[r2SCAN] KCoMo2O8 (potassium cobalt molybdenum oxide) (P-3m1): atomic volume = 15.5 A^3/atom
[r2SCAN] tellurium(VI) oxide (TeO3) (Imma): atomic volume = 12.2 A^3/atom; vs lab value: TeO3 (R-3c): volume = 11.35 Å³/atom (diffraction)